Calculated properties

Formula  Space group  System  Theory  Volume [Å³/atom]  experiment
AlCu2  C2/m, monoclinic  -  SG4  12  -
Zr2ScN3  P-3m1, trigonal  -  r2SCAN meta-GGA  12  -
Sn2SiS2Se4  P3m1  -  PET-OMat-S+D3(BJ) (machine-learned potential)  23  -
Nb2MgB6  P6/mmm, hexagonal  -  PET-OMAD-S (machine-learned potential)  9  -
ScCa2C3  Immm, orthorhombic  -  DFT-LDA  15  -
AuNa2RbO2  Pnnm, orthorhombic  -  LDA+U  18  volume = 18.90 Å³/atom (diffraction)
IrWTa2  Fm-3m, cubic  -  r2SCAN meta-GGA  16  -
AgPtW  P4/nmm, tetragonal  -1.2% biaxial strain in the (001) plane  TM  16  -
Ru2MnTa  P4/mmm, tetragonal  -  r2SCAN meta-GGA  15  -
CuAu-I-type NiMn  -  -  DFT-LDA  11  volume = 11.89 Å³/atom (diffraction)
ZrSr6O8  Fm-3m, cubic  +4.5% uniaxial strain along [111]  vdW-DF3-opt2  18  -
Ti2PbO5  C2, monoclinic  -  r2SCAN+rVV10  12  -